Simulation summary

With r2SCAN+D3(BJ), we obtain for Hf3TiSSe7 in P3m1 a formation energy of -1.5 eV/atom.

With r2SCAN+D3(BJ), we obtain for Mg2SiSe4 in Fd-3m a formation energy of -1.0 eV/atom.

With PET-MAD-S 1.6 (machine-learned potential), we obtain for W3Ta2Ti in P4/mmm an elastic constant C44 of 51.66 GPa, a Poisson's ratio (Hill average) of 0.390, a longitudinal speed of sound in a polycrystal of 3.998 km/s, a transverse speed of sound in a polycrystal of 1.695 km/s and an elastic Debye temperature of 223.6 K.

With DFT-PBEsol, we obtain for LiNaSe in P4/nmm a lowest optical phonon at the zone centre (negative if imaginary) of 100.0 cm⁻¹, a mean electronic relative permittivity of 4.571, a long-wavelength refractive index (mean over directions) of 2.138 and a birefringence (extraordinary less ordinary index) of -0.034.

With DFT-PBEsol, we obtain for LaTe2 in Pmmn a volume of 31 Å³/atom. Measurements on LaTe2 (P4/nmm) find a volume of 31.74 Å³/atom (diffraction).

With r2SCAN+D3(BJ)-ATM, we obtain for VYO4 in I41/amd a static dielectric constant of 11. Measurements on it find a static permittivity of 11.03 (polycrystal, microwave TE01δ resonator).

With DFT-r2SCAN, we obtain for Pt8IrCo3 in C2/m a density of states within about 0.4 eV of the Fermi level of 0.849 states/eV per atom, a spin polarisation near the Fermi level of -24.22 %, a shear modulus (Hill average) of 105.2 GPa, a Young's modulus (Hill average) of 277.1 GPa, a highest zone-centre vibration of the computed cell of 215.6 cm⁻¹ and a largest spin moment on one atom of 2.247 μB.

Calculations on TeSeO6 in R-3 (1 + 1 superlattice) with DFT (LDA) (remark: doubtful: it includes the strain energy of another functional's geometry) yield a formation energy of -0.9 eV/atom.

Calculations on BiIn2Au2Sb in P-4m2 ((001) in-plane biaxial strain of +2%) with PET-OMat-S (machine-learned potential) yield a volume of 27 Å³/atom.

With RPA@r2SCAN, we obtain for ZnZr2N in R-3m (remark: doubtful: it includes the strain energy of another functional's geometry) a formation energy of -1.0 eV/atom.

Calculations on cubic CdCsCl3 with DFT-PBEsol yield a volume of 28 Å³/atom. As measured, it has a volume of 28.12 Å³/atom (diffraction).

With r2SCAN+D3(BJ), we obtain for ε-InSe in P-6m2 (under +1.12% shear between [1-100] and [0001]) (remark: without LO-TO splitting) a highest zone-center phonon frequency of 229 cm-1. Measurements on unstrained InSe (P-6m2) find a highest zone-centre phonon of 226 cm⁻¹ (Raman scattering).

Calculations on Mn3Ge in I4/mmm (-0.5% biaxial strain in the (100) plane) with DFT-PBEsol (remark: not the ground state) yield a net magnetic moment of 1.2 μB/atom. When unstrained Mn3Ge (D0_22, I4/mmm) is measured, the saturation moment per atom is 0.23 μB (298 K, composition Mn3.4Ge).

Calculations on GaCuSiSe4 in I-4 with DFT-r2SCAN yield a static dielectric constant of 10.

Calculations on BaSrZr2O6 in I-42m with rigid-ion Morse (force field) yield a bulk modulus of 158 GPa.

With DFT-HSE06, we obtain for RhLaF6 in R-3 a computed smallest direct gap of 4.519 eV.

With OFR2, we obtain for Rh4Ti2SiGe in Cmmm ((001) biaxial strain, ε∥ = +1.5%, ε⊥ = 0) a density of states within about 0.2 eV of the Fermi level of 0.375 states/eV per atom, an energy relative to the unstrained cell of 10.23 meV/atom and a mean in-plane stress, positive in tension of 7.818 GPa.

With r2SCAN+rVV10, we obtain for SnCu4Mg in F-43m ((001) in-plane biaxial strain of -1%) a density of states within about 0.2 eV of the Fermi level of 0.141 states/eV per atom, an energy relative to the unstrained cell of 2.020 meV/atom and a mean in-plane stress, positive in tension of -2.338 GPa.

Calculations on AlH3 in Immm with HSE12s yield a computed smallest direct gap of 3.532 eV. In experiments on AlH3 (R-3c), the optical gap is 3.72 eV (powder, UV-vis diffuse reflectance absorption edge).

Calculations on Ga3InP2Sb2 in P3m1 with DFT-HSE06 yield a volume of 26 Å³/atom.

Calculations on SnGaRh6Ca2Ge2 in P-6m2 with DFT-r2SCAN (remark: doubtful: the cell and its end members may not have kept one structure) yield an energy of mixing from CaRh3GaGe and CaRh3SnGe in the P-6m2 structure of 7.555 meV/atom.

Calculations on NaCaCdBi in F-43m with PET-OMAD-S (machine-learned potential) (remark: without LO-TO splitting) yield a highest zone-center phonon frequency of 163 cm-1.

With DFT-PBEsol, we obtain for FeLiCl6 in P-1 a shear modulus (Hill average) of 11.11 GPa, a Young's modulus (Hill average) of 28.65 GPa, a highest zone-centre vibration of the computed cell of 343.9 cm⁻¹, a largest spin moment on one atom of 2.163 μB, a Poisson's ratio (Hill average) of 0.289 and a longitudinal speed of sound in a polycrystal of 3.618 km/s.

With r2SCAN+D4, we obtain for SrZnCdF6 in P312 a mean electronic relative permittivity of 2.205, a long-wavelength refractive index (mean over directions) of 1.485 and a birefringence (extraordinary less ordinary index) of -0.038.

Calculations on SnInZn4Zr6 in I4/mmm with PET-OMAD-S (machine-learned potential) yield a formation energy of -0.4 eV/atom.

Calculations on Cd6Te5Se in P31m with DFT-r2SCAN yield a hole mass (harmonic mean over directions) of 0.251 m_e and a highest zone-centre vibration of the computed cell of 171.5 cm⁻¹.

Calculations on HfZnCu2Se4 in I-4 with DFT-PBEsol yield a mean electron effective mass of 0.52 m_e.

Calculations on Hf2TiS3Se3 in R3 with DD-PBE0+SOC yield a computed smallest direct gap of 1.049 eV.

Calculations on Zn2Cd2Se3Te in Pm with M06-HF yield a computed band gap of 6.3 eV.

With mBJ, we obtain for CdCs2GeCl6 in Fm-3m a computed smallest direct gap of 3.477 eV.

With PET-OMat-S (machine-learned potential), we obtain for Sn3Fe4 in I4/mmm (remark: without LO-TO splitting) a highest zone-center phonon frequency of 223 cm-1.

With PET-MAD-S 1.6+D3(BJ) (machine-learned potential), we obtain for LuHAt2 in P63/mmc (2 GPa) (remark: without LO-TO splitting) a highest zone-center phonon frequency of 943 cm-1.